Calculations on the (11-20) surface plane of cesium oxide in R-3m, no. 166 (4.3 Å film) with HSE06@PBE yield a theoretical direct band gap of 1.957 eV. Experiment gives bulk Cs2O (R-3m) a smallest direct gap of 2.2 eV (powder, 4.2 K, optical absorption).

With HSE06@PBE, we obtain for an atomically thin sheet of CdI2-type magnesium iodide in P-3m1, no. 164 (4 layers) a theoretical direct band gap of 4.843 eV.

With HSEsol, we obtain for an atomically thin sheet of ordered Bi2S1.5Te1.5 in Cm, no. 8 (2 layers) a theoretical direct band gap of 0.698 eV. Measurements on bulk Bi2S1.5Te1.5 (alloy, R-3m) find a band gap of 0.2 eV (ARPES at 10-80 K).

Calculations on an atomically thin sheet of Mo1 Se1 Te1 in P3m1, no. 156 (2 layers) with HSE06@PBE yield a theoretical direct band gap of 1.855 eV.